[HSE06] beta-bismuth tetratitanate, -1% axial strain in the [010] direction: mean atomic volume = 12 Å3/atom; vs experiment: unstrained Bi2Ti4O11 (C2/m): volume = 12.24 Å³/atom (diffraction)
[r²SCAN+SOC] HfCu₄ZnAl₂ in P4/mmm: mean atomic volume = 14 Å3/atom
[PET-MAD-S 1.6+D3(BJ) (machine-learned potential)] Ga7As3Sb4 in R3m: G_VRH = 35.09 GPa, E_Hill = 87.49 GPa, elastic constant C11 = 109.0 GPa, elastic constant C12 = 34.76 GPa, elastic constant C13 = 27.14 GPa, elastic constant C33 = 122.0 GPa
[HLE17] 2H-elemental silicon, (101̄0) biaxial strain, ε = -3%: calculated band-gap energy = 0.9 eV; vs experiment: unstrained Si (4-layer polytype, P63/mmc): band gap = 1.2 eV (optical transmission)
[HSE06+D3(BJ)] Bi₂OTe₂ in C2/m: calculated direct band gap = 0.583 eV, G_VRH = 20.02 GPa, E_Hill = 50.36 GPa, VRH Poisson's ratio = 0.258
[PET-MAD-S 1.6 (machine-learned potential)] ordered Hf₀.₂Zr₀.₈ in Immm, (010) biaxial strain, ε = +1%: elastic strain energy = 2.840 meV per atom, ⟨σ∥⟩ (tension positive) = 1.870 GPa
[SG4] InGa2S2 in R3m: DOS near EF (about ±0.2 eV) = 0.266 states/eV per atom
[r²SCAN] ordered CaCu₂Se₀.₅S₁.₅ in Cm: mean atomic volume = 18 Å3/atom
[r²SCAN+SOC] AgHg₂InSeS₃ in Cm: formation enthalpy = -0.4 eV atom⁻¹
[LDA (VWN)+SOC] WMoPt2 in I4/mmm: DOS near EF (about ±0.2 eV) = 0.754 states/eV per atom, average electron speed at the Fermi level = 3.681 10⁵ m/s
[vdW-DF2] In2AlGaSe4 in C2 (remark: without LO-TO splitting): top zone-centre optical mode = 342 cm^-1
[r²SCAN] La4SnGe3 in Cm, -1% biaxial strain in the (010) plane: mean atomic volume = 28 Å3/atom
[HSE06] MoMn₂O₆ in P3̄1m (remark: doubtful): calculated band-gap energy = 0.5 eV
[r²SCAN] ordered Sc₀.₂₅In₀.₂₅Al₀.₅N in P4̄m2, (100) biaxial strain, ε = -2.4%: mean atomic volume = 12 Å3/atom
[r²SCAN+D3(BJ)-ATM] K2MgSiS4 in I-42m: mh* (harmonic average over directions) = 1.379 mₑ, max. Γ phonon freq. (computed cell) = 515.8 cm^-1
[PBEsol] orthorhombic zinc monoarsenide, -1.6% axial strain in the [010] direction: mean atomic volume = 19 Å3/atom; vs experiment: unstrained ZnAs (Pbca): volume = 19.49 Å³/atom (300 K, diffraction)
[DD-RSH-CAM] ordered Sc₂Se₂.₅S₀.₅ in Pm: calculated band-gap energy = 2.2 eV
[PBE0] Cd₂Sn₂As₂BiSb in C2, -1.2% axial strain in the [100] direction: mean atomic volume = 32 Å3/atom
[MACE-MPA-0+D3(BJ) (machine-learned potential)] silver(I) dicyanamide in Cmcm (remark: doubtful: it relaxed to a cell whose proportions differ from the given one's by over 8%): G_VRH = 6.36 GPa, E_Hill = 17.19 GPa, VRH Poisson's ratio = 0.351, longitudinal acoustic velocity (polycrystalline average) = 2.967 km s⁻¹, polycrystalline transverse sound velocity = 1.422 km s⁻¹, θD from elastic constants = 191.8 K
[PET-OMat-S (machine-learned potential)] Mg₂TaCu in I4/mmm: lowest q = 0 optical phonon frequency ν_opt (minus sign if imaginary) = 85.34 cm^-1
[PET-OMAD-S (machine-learned potential)] AgCuBi in I4mm: compression modulus = 84 GPa
[PBEsol] ordered Ba₁.₅Sr₀.₅AuO₂Br in Cm (remark: doubtful): me* = 0.63 mₑ
[HSE06] Co₃NiAl₄ in Im3̄m (remark: doubtful): formation enthalpy = -0.6 eV atom⁻¹
[HSE06] BaAgGa₃ in I4̄m2: compression modulus = 51 GPa